[r2SCAN] wurtzite TeZn, at 6 GPa: electron effective mass = 0.20 m_e [measured: TeZn (cubic (Td), F-43m) at ambient pressure: electron mass = 0.12 m_e (single crystal)]
[PBEsol] zincblende CdS (F-43m, cubic): theoretical smallest direct gap = 0.971 eV [measured: band gap = 2.4 eV (zincblende, 300 K, direct)]
[r2SCAN] LaRh2Si2 (I4/mmm, tetragonal): resistivity times mean free path, ρλ (along c) = 11.10 10⁻¹⁶ Ω m²
[r2SCAN] TaWC (P3m1): formation energy = -0.4 eV/atom
[PET-OMAD-S (machine-learned potential)] thortveitite (Sc2Si2O7) (C2/m): bulk modulus = 164 GPa
[PBEsol] zincblende BP (F-43m, cubic), at 4 GPa (remark: without LO-TO splitting): highest zone-center phonon = 828 cm-1 [measured: BP (zinc blende, F-43m) at ambient pressure: highest zone-centre phonon = 794 cm⁻¹ (300 K, Raman scattering)]
[LAK] ScAuGa (P63mc): density of states within about 0.2 eV of the Fermi level = 0.479 states/eV per atom
[PBEsol] luzonite-type AlAs4Ga3: electron effective mass = 0.05 m_e
[PBEsol] AgAl5Ta2 (P4/mmm, tetragonal) (remark: without LO-TO splitting): highest zone-center phonon = 321 cm-1
[PBEsol] SiSn (P-6m2, hexagonal), -2.4% biaxial strain in the (0001) plane: volume = 26 Å³/atom
[vdW-DF2] α-B (R-3m): hole mass (harmonic mean over directions) = 0.301 m_e [measured: B (β-rhombohedral, R-3m): hole mass = 1.8 m_e]
[r²SCAN+D3(BJ)-ATM] delta′-NTi2: density of states within about 0.2 eV of the Fermi level = 0.406 states/eV per atom, Drude plasma energy (mean over directions) = 3.108 eV, Drude plasma energy (in the basal plane) = 3.287 eV, Drude plasma energy (along c) = 2.714 eV, resistivity times mean free path, ρλ (mean over directions) = 17.72 10⁻¹⁶ Ω m², resistivity times mean free path, ρλ (in the basal plane) = 15.43 10⁻¹⁶ Ω m²